First-principles data

According to HSE06, the neutral Xe_i defect in Ba2LaCu5S6 (C2/m) (42-atom host supercell) has a computed largest gap near E_F of 1.527 eV and a computed occupied-unoccupied gap of 1.527 eV.
At the r2SCAN+rVV10 level, RbNa2AuO2 (Pnnm) shows a computed largest gap near E_F of 2.545 eV and a computed occupied-unoccupied gap of 2.545 eV.
According to r2SCAN0, the Ru_Ge defect in Mg2GeO4 (magnesium orthogermanate) (I41/amd) (1 in every 4 substituted) has a computed largest gap near E_F of 3.637 eV and a computed occupied-unoccupied gap of 3.637 eV. Measurements on Mg2GeO4 (spinel, Fd-3m) find an optical gap of 5.1 eV (film, spectroscopic ellipsometry).
At the HSE06 level, the Pb_Mo defect in scheelite-type barium molybdate (I41/a) (1 in every 4 substituted) (remark: doubtful) shows a computed largest gap near E_F of 2.731 eV. Measurements on BaMoO4 (I41/a) find an optical gap of 4.43 eV (at an unstated temperature, by optical absorption, on a single crystal).
At the HISS level, the Ge_V defect in scheelite-type yttrium orthovanadate (dopant: Ge, 12.5%) shows a computed largest gap near E_F of 4.421 eV, a computed occupied-unoccupied gap of 0.369 eV, a net magnetic moment of the simulation cell (spin only) of 1 μ_B and a highest spin moment of any atom of 0.208 μ_B. In experiments on undoped YVO4 (I41/amd), the optical gap is 4.0 eV (approximate absorption edge).
According to PBEsol+D3, ordered Cd0.4Zn0.6Se (R3m) has a computed largest gap near E_F of 0.775 eV and a computed occupied-unoccupied gap of 0.775 eV.
At the r2SCAN level, the C_S defect in chalcopyrite copper indium sulfide (1 in every 16 substituted) shows a computed largest gap near E_F of 0.330 eV and a computed occupied-unoccupied gap of 0.000 eV. In the lab, undoped CuInS2 (tetragonal, I-42d) shows a band gap of 1.5 eV (direct).
At the OFR2 level, Ba4Mg2AsO5 (P1) (far pair) shows a computed largest gap near E_F of 1.398 eV and a computed occupied-unoccupied gap of 1.398 eV.
At the DSH level, BaSr2Mn2Si4O14 (C2) shows a computed largest gap near E_F of 5.953 eV, a computed occupied-unoccupied gap of 5.953 eV and a highest spin moment of any atom of 3.608 μ_B.
At the HSEsol level, the Ag_Ni defect in NiBiAsO5 (P-1) (1 in every 4 substituted) shows a computed largest gap near E_F of 2.186 eV, a computed occupied-unoccupied gap of 2.186 eV, a net magnetic moment of the simulation cell (spin only) of 7 μ_B and a highest spin moment of any atom of 1.751 μ_B.
At the PBEsol level, the As_S defect (5-fold site) in Ba6ZrS8 (Fm-3m) (1 in every 16 substituted) shows a computed largest gap near E_F of 1.211 eV and a computed occupied-unoccupied gap of 0.000 eV.
According to HSE06, the B_Ge defect in stannite-type Cu2HgGeS4 (1 in every 4 substituted) has a computed largest gap near E_F of 1.306 eV and a computed occupied-unoccupied gap of 0.000 eV. In experiments on undoped Cu2HgGeS4 (high-temperature orthorhombic, Pmn21), the band gap is 1.6 eV.
At the GW (G₀W₀@r2SCAN) level, the neutral Kr_i defect in KNiRhCl6 (P312) (27-atom host supercell) (remark: doubtful) shows a computed largest gap near E_F of 3.946 eV and a computed occupied-unoccupied gap of 3.946 eV.
At the HSE06 level, Rh substituting for Sn in 4H-SnS2 (P63mc) (1 in 8) shows a computed largest gap near E_F of 1.428 eV and a computed occupied-unoccupied gap of 0.000 eV. In the lab, undoped SnS2 (4-layer polytype, P63mc) shows a band gap of 2.22 eV (optical absorption).
According to HSE06, the Ge_Al defect in ScIn2AlN4 (P2/m) (1 in every 4 substituted) has a computed largest gap near E_F of 0.828 eV and a computed occupied-unoccupied gap of 0.000 eV.
According to r2SCAN+D4, I substituting for Se in a sheet of Bi2S2Se (1 in 7) has a computed largest gap near E_F of 1.401 eV and a computed occupied-unoccupied gap of 0.000 eV.